Simulation summary

L12 Al$_{3}$Li (strained +2.25% in shear between [001] and [110]) was studied in r²SCAN+D3(BJ)-ATM, where its calculated energy gap equals 0.0 eV.

A two-dimensional structure of PbFI (isotropic in-plane strain of +1.5%) was studied in DFT-r2SCAN, where its EA equals 4.2 eV.

Within r²SCAN+rVV10, KLaTi2O6 (space group Amm2) (+3.6% shear strain between [001] and [100]) is found to have a calculated direct gap E$_{g}$,dir of 2.921 eV.

Within MACE-MPA-0 (machine-learned potential), Mo12Pt2AgAl (space group P2/m) (-2% biaxial strain in the (010) plane) is found to have an atomic volume of 15 Å³/atom.

SnCdSi$_{2}$O$_{7}$ (space group C2) ((001) biaxial strain, ε$_{∥}$ = +1.5%, ε$_{⊥}$ = 0) was studied in MACE-MPA-0 (machine-learned potential), where its E$_{strained}$ − E$_{unstrained}$ equals 5.444 meV per atom and its average in-plane stress (σ$_{xx}$ + σ$_{yy}$)/2 (tensile > 0) equals 4.568 GPa.

Within PET-OMAD-S (machine-learned potential), ordered Cd$_{0.5}$Hg$_{0.5}$Se (space group P3m1) (uniaxial ε_[1$\bar{1}$00] = +2.4%, ε$_{⊥}$ = 0) (remark: without LO-TO splitting) is found to have a maximum zone-center phonon frequency (no LO-TO splitting) of 173 cm-1.

ordered In$_{0.2}$Al$_{0.8}$N (space group R$\bar{3}$m) ((0001) biaxial strain, ε = -2.25%) was studied in SevenNet-l3i5 (machine-learned potential), where its atomic volume equals 9 Å³/atom.

Within DFT-PBEsol, CoPtFe$_{6}$ (space group P4/mmm) ((110) biaxial strain, ε = +3%) is found to have a cell length a of 4.038 angstrom, a unit-cell parameter c of 5.932 angstrom, a ρ of 10.13 g/cm³, a ⟨d$_{NN}$⟩ of 2.481 angstrom, a shortest Co–X distance (X in the first shell) of 2.457 angstrom and a maximum first-shell Co–neighbour separation r$_{max}$ of 2.457 angstrom.

Within PET-OMat-S (machine-learned potential), WMg (space group Cmmm) ((010) biaxial strain, ε = -1%) (remark: without LO-TO splitting) is found to have a maximum zone-center phonon frequency (no LO-TO splitting) of 302 cm-1.

Within LDA (VWN), RuO2 (space group P42/mnm) is found to have an electronic density of states near the Fermi level (within about 0.2 eV) of 0.567 states/eV per atom.

Within DFT-r2SCAN, ordered Hg$_{0.5}$Cd$_{0.5}$Se$_{0.5}$Te$_{0.5}$ (space group R3m) (using the HgZnSeTe cell parameters) is found to have a calculated energy gap of 0.0 eV.

alpha-anhydrous cadmium sulfate ((001) biaxial strain, ε = +3%) was studied in DFT-PBE (remark: without LO-TO splitting), where its maximum zone-center phonon frequency (no LO-TO splitting) equals 1076 cm-1.

Within DFT-PBEsol, AgLi$_{5}$Te$_{3}$ (space group P$\bar{6}$2m) is found to have an E$_{form}$ of -0.6 eV/atom.

Be2ZnCd3Te6 (space group P1) was studied in SevenNet-0+D3(BJ) (machine-learned potential), where its atomic volume equals 29 Å³/atom.

AgCsH$_{4}$SO$_{5}$ (space group Cm) was studied in MACE-MPA-0 (machine-learned potential), where its frequency of the lowest Γ-point optical mode (negative values denote imaginary frequencies) equals -100.6 cm-1.

w-boron nitride (space group P6$_{3}$mc) ((0001) biaxial strain, ε = +2.4%) was studied in PBE+D4, where its E$_{strained}$ − E$_{unstrained}$ equals 21.30 meV per atom and its average in-plane stress (σ$_{xx}$ + σ$_{yy}$)/2 (tensile > 0) equals 23.31 GPa.

Experimentally, unstrained GaN (hexagonal, P63mc) has a hole mass of 0.8 m_e (300 K). rock-salt gallium mononitride (space group Fm$\bar{3}$m) (uniaxial ε_[111] = +1.6%, ε$_{⊥}$ = 0) was studied in DFT-PBE (remark: doubtful: the gap is so narrow that the bands may be inverted), where its directional harmonic mean hole mass ⟨1/m$_{h}$*⟩⁻¹ equals 0.650 m_0.

Within TPSS, HfSiC$_{2}$ (space group P6$_{3}$mc) is found to have a calculated direct gap E$_{g}$,dir of 1.086 eV.

In the lab, FeSi (P213) shows a formation enthalpy of -76.9 kJ/mol (298 K). FeSi (iron monosilicide) (space group P6$_{3}$/mmc) (NiAs-type input structure) was studied in DFT (LDA), where its E$_{form}$ equals -0.5 eV/atom.

Within DFT-PBEsol, CaSO4 (space group F-43m) (+1% uniaxial strain along [001], other dimensions held) is found to have a ⟨d$_{NN}$⟩ of 1.598 angstrom, a shortest S–X distance (X in the first shell) of 1.479 angstrom and a maximum first-shell S–neighbour separation r$_{max}$ of 1.479 angstrom.

B$_{2}$AsSb (space group R3m) (-1% strain applied along the [0001] axis) was studied in HSEsol, where its calculated direct gap E$_{g}$,dir equals 2.197 eV.

Within DFT-PBEsol, La2IrAuSi2 (space group Imm2) (-1.5% uniaxial strain along [100]) is found to have an atomic volume of 22 Å³/atom.

Within DFT-PBEsol, NiPt$_{3}$Si$_{4}$ (space group Pm) ((001) biaxial strain, ε = +1%) is found to have a cell length a of 5.516 angstrom, a b of 3.562 angstrom, a unit-cell parameter c of 5.819 angstrom, a ρ of 10.98 g/cm³, a ⟨d$_{NN}$⟩ of 2.373 angstrom and a shortest Ni–X distance (X in the first shell) of 2.344 angstrom.

Within PBE+D4+SOC, beta-InSe (space group P63/mmc) is found to have an arithmetic mean of the Voigt and Reuss shear moduli of 14.47 GPa, a Hill-averaged Young's modulus of 36.98 GPa, a single-crystal elastic constant C11 of 63.05 GPa, a single-crystal elastic constant C12 of 21.16 GPa and a single-crystal elastic constant C13 of 12.79 GPa.

MoReO$_{6}$ (space group P6/mmm) was studied in DFT-PBE, where its electronic density of states near the Fermi level (within about 0.4 eV) equals 0.237 states/eV per atom.

As measured, Os (P63/mmc) at ambient pressure has a volume of 13.99 Å³/atom (diffraction). Os (space group P63/mmc) (at 2.5 GPa) was studied in MACE-MPA-0 (machine-learned potential), where its atomic volume equals 14 Å³/atom.

ScAlGa2N4 (space group R3m) was studied in mBJ, where its calculated direct gap E$_{g}$,dir equals 2.955 eV.

A two-dimensional structure of ZnO (zinc monoxide) was studied in DFT (LDA), where its ionization potential (IP) equals 5.0 eV.

Experiment gives KNbO3 (P4mm) a volume of 12.98 Å³/atom (diffraction). Within DFT-PBE, rhombohedral KNbO3 (space group R3m) is found to have an atomic volume of 13 Å³/atom.

VTi$_{3}$CN$_{3}$ (space group Amm2) was studied in MACE-MPA-0 (machine-learned potential), where its atomic volume equals 9 Å³/atom.

Within r²SCAN+D3(BJ), Hf$_{3}$SSe$_{5}$ (space group R3) is found to have a m$_{e}$* of 0.51 m_0.

Experiment gives ErSb (Fm-3m) a volume of 28.46 Å³/atom (diffraction). B1 erbium monoantimonide was studied in DFT-r2SCAN, where its atomic volume equals 30 Å³/atom.